Simulation summary

Q: What does PBEsol give for dhcp Ag?
A: The density of states within about 0.2 eV of the Fermi level is 0.273 states/eV per atom, the mean Fermi velocity is 13.58 10⁵ m/s, the shear modulus (Hill average) is 35.39 GPa, the Young's modulus (Hill average) is 96.57 GPa, the elastic constant C11 is 169.1 GPa and the elastic constant C12 is 103.2 GPa.
In the lab, Ag (Fm-3m) shows a shear modulus of 30 GPa (polycrystal, annealed, commercial purity). In the lab, Ag (fcc, Fm-3m) shows a Young's modulus of 82.7 GPa.

Q: What does PBEsol give for cubic Li in Im-3m (relaxed from bcc)?
A: The volume is 20.1 Å³ per atom.
In the lab, it shows a volume of 21.05 Å³/atom (20 K, diffraction).

Q: What does PBEsol give for tetragonal Al2N3Sc in I-4m2 (uniaxially strained by -1% along [110])?
A: The lattice constant a is 3.191 Å, the lattice constant c is 13.72 Å, the density is 3.351 g/cm³, the mean distance to the nearest neighbour is 1.941 Å, the shortest distance from Al to its first shell of neighbours is 1.916 Å and the longest distance from Al to its first shell of neighbours is 1.918 Å.

Q: What does PBE give for tetragonal Si3Sn in P-4m2?
A: The formation energy is 0.12 eV per atom.

Q: What does PET-OMAD-S (machine-learned potential) give for tetragonal BIn2P3 in I-4m2?
A: The bulk modulus is 85 GPa.

Task: estimate the PET-MAD-S 1.6 (machine-learned potential) result for AlB2-type B2Zr (uniaxial [11-20] strain of +1.6%, laterally clamped).
Answer: energy relative to the unstrained cell 3.423 meV/atom and uniaxial stress, positive in tension 6.559 GPa

Task: estimate the revPBE+D3 result for zinc-blende SeZn.
Answer: volume 22.4 Å³ per atom
Experiment gives SeZn (F-43m) a volume of 22.76 Å³/atom (diffraction).

Q: What does GW (G₀W₀@PBE) give for tetragonal AlAsB2P2 in I-4m2?
A: The computed band gap is 1.20 eV.

Q: What does PBEsol give for trigonal AgTa2 in P-3m1 (remark: without LO-TO splitting)?
A: The highest zone-center phonon is 150 cm⁻¹.

Task: estimate the LDA result for A15 GeMo3.
Answer: volume 14.6 Å³ per atom

Q: What does PBEsol give for monoclinic AsBaMg2Sb in C2/m?
A: The density is 4.389 g/cm³, the mean distance to the nearest neighbour is 2.874 Å, the lattice constant a is 17.60 Å, the lattice constant b is 4.606 Å, the lattice constant c is 8.000 Å and the β of the conventional cell is 116.7 °.

Task: estimate the GFN1-xTB (tight binding) result for cubic AlP.
Answer: volume 21.5 Å³ per atom

Task: estimate the PBE0@PBE result for zinc-blende GaP (external pressure of 0.5 GPa).
Answer: computed band gap 2.89 eV
When GaP (sphalerite, F-43m) at ambient pressure is measured, the band gap is 2.24 eV (298 K).

Task: estimate the PBEsol result for Cs2AgBiCl6 double perovskite in Fm-3m (at 2 GPa).
Answer: volume 28.7 Å³ per atom
Experimentally, Cs2AgBiCl6 (Fm-3m) at ambient pressure has a volume of 31.43 Å³/atom (293 K, diffraction).

Task: estimate the r2SCAN result for anti-NiAs-type NNb ((0001) plane strained biaxially by -1.2%).
Answer: resistivity from phonons at 300 K (in the basal plane) 19.38 μΩ cm, resistivity from phonons at 300 K (along c) 15.61 μΩ cm, electron-phonon coupling constant λ 0.171 and electrons' mean free path at 300 K 16.73 nm
In experiments on unstrained NNb (phase not stated), the resistivity is 78 μΩ cm and the electron–phonon coupling constant is 0.95 (femtosecond pump-probe reflectivity). In experiments on unstrained NNb (δ, cubic, B1 (rock-salt), Fm-3m), the resistivity is 60 μΩ cm.

Task: estimate the PBEsol result for C15 HfZn2 (+1.6% equibiaxial strain in (001), other strain components zero).
Answer: mean distance to the nearest neighbour 2.721 Å, shortest distance from Zn to its first shell of neighbours 2.577 Å and longest distance from Zn to its first shell of neighbours 2.598 Å